Computed values

r2SCAN gives Mo (space group Fm-3m) a mean density of states in a window of roughly ±0.2 eV centred on EF of 1.107 states/eV per atom and a mean magnitude of the group velocity on the Fermi surface of 5.923 10⁵ m/s.

PBEsol predicts that RhPt (space group P4/mmm) (+1.6% biaxial strain in the (110) plane) has a relative change in the (110) interplanar spacing of -1.768 %.

rev-vdW-DF2 gives Y6InGaC2 (space group Fm-3m) a calculated VBM–CBM gap of 0.0 eV.

PBE predicts that VNbC2 (space group P4/mmm) (fixed ZrNbC2 cell) has a mean NN distance of 2.286 Å and an avg. NN distance at the V site (6 neighbors) of 2.295 Å.

SCAN gives cubic cesium lead chloride (space group Pm-3m) a conduction-band effective mass of 0.27 mₑ.

PET-OMat-S (machine-learned potential) predicts that InGaAsSb (space group Cm) has a mean atomic volume of 30 A^3/atom.

WC gives PtOTe (space group P3m1) (remark: doubtful) a mean density of states in a window of roughly ±0.2 eV centred on EF of 0.094 states/eV per atom.

PBE+D3(BJ) predicts that Mo2Se3Te (space group P3m1) ((0001)-plane biaxial strain: +2.4%, cell clamped out of plane) has a calculated VBM–CBM gap of 0.4 eV. When Mo2Se3Te (alloy, P63/mmc) is measured, the optical gap is 1.42 eV (1 layer, photoluminescence peak).

PBEsol gives ZnScAlO4 (space group R3m) a calculated VBM–CBM gap of 2.5 eV.

PBEsol gives IrSb3 (space group Im-3) (-2.4% uniaxial strain along [111]) a mean atomic volume of 25 A^3/atom. In the lab, unstrained IrSb3 (Im-3) shows a volume of 24.76 Å³/atom (diffraction).

PBE0 predicts that Ba2ZrTiO6 (space group P4/mmm) ([110] axis strained uniaxially by +1.5%) has a calculated VBM–CBM gap of 4.0 eV. As measured, unstrained Ba2ZrTiO6 (alloy, Pm-3m) has a band gap of 3.3 eV (diffuse reflectance).

PBEsol predicts that BaCa2Sn3O9 (space group P4/mmm) (fixed BaSr2Sn3O9 cell) has a direction-averaged hole mass mh (harmonic mean) of 1.451 mₑ.

PET-OMAD-S (machine-learned potential) predicts that Ga3AlSb4 (space group Cm) (Cm site ordering, fraction of unlike pairs = 46%) has a heat of formation of -0.1 eV per atom.

r2SCAN gives AlB3N4 (space group P-4m2) ((110) in-plane biaxial strain of +1.5%) a mean atomic volume of 7 A^3/atom.

LDA gives Ag5NiSn2 (space group Pmm2) ([100] axis strained uniaxially by -1%) (remark: doubtful) an energy difference ΔE with respect to the unstrained lattice of 0.555 meV per atom.

SCAN predicts that rhombohedral bismuth ferrite has a conduction-band effective mass of 4.83 mₑ.

LDA (VWN) gives Ru4Pt2NiAl7 (space group P4mm) (at 6 GPa) a mean density of states in a window of roughly ±0.4 eV centred on EF of 0.433 states/eV per atom.

rev-vdW-DF2 gives SbBN2 (space group P-3m1) ([0001] axis strained uniaxially by +4.5%) a conduction-band effective mass of 0.52 mₑ.

LDA gives PbSiCSn (space group P3m1) (at 0.5 GPa) (remark: doubtful) a mean density of states in a window of roughly ±0.2 eV centred on EF of 0.311 states/eV per atom.

r2SCAN predicts that LaGa2 (space group P6/mmm) has a mean atomic volume of 24 A^3/atom. Experiment gives it a volume of 23.71 Å³/atom (diffraction).

PBE gives RbScFeN2 (space group P-4m2) (remark: not the ground state) a magnetic moment of 0.4 μB per atom.

PBE gives hafnium silicate (space group Cmmm) (remark: without LO-TO splitting) a highest optical phonon frequency at Γ of 831 cm^-1. In experiments on HfSiO4 (I41/amd), the highest zone-centre phonon is 1018 cm⁻¹ (Raman spectroscopy).

r²SCAN+rVV10 predicts that Al2NP (space group R3m) has a heat of formation of -0.8 eV per atom.

PBE+D3(BJ) gives Ca6Sb3Br2Cl (space group P31m) (remark: doubtful) a direction-averaged hole mass mh (harmonic mean) of 0.792 mₑ.

WC gives GeSi7 (space group Amm2) a calculated VBM–CBM gap of 0.6 eV.

PBE gives PtAgCu3 (space group R3m) ((11-20) in-plane biaxial strain of +2.4%) a relative change in the (11-20) interplanar spacing of -1.599 %.

PBE+D3 predicts that SrPbAsBr (space group Pmm2) has a heat of formation of -0.9 eV per atom.

r²SCAN+rVV10 predicts that Sc5Y2N7 (space group C2/m) (remark: doubtful) has a conduction-band effective mass of 0.22 mₑ.

PBEsol gives SnGe6SeTe6 (space group Cm) ([100] axis strained uniaxially by +3%) a calculated VBM–CBM gap of 0.3 eV.

GFN1-xTB (tight binding) predicts that Sn2GeSi (space group P3m1) (at 1.5 GPa) (remark: without LO-TO splitting) has a highest optical phonon frequency at Γ of 365 cm^-1.

SevenNet-0 (machine-learned potential) gives rock salt indium nitride a bulk modulus B0 of 164 GPa. Measurements on it find a bulk modulus of 170 GPa (rocksalt).

PBEsol predicts that ZrCd2 (space group I4/mmm) ((001) in-plane biaxial strain of -1.5%) has an a-axis length of 3.071 Å, a c of 12.87 Å, a D_calc of 8.645 g/cm^3, a mean NN distance of 3.035 Å, a min. Zr–1NN distance of 3.070 Å and a largest Zr–ligand distance in the first coordination shell of 3.071 Å.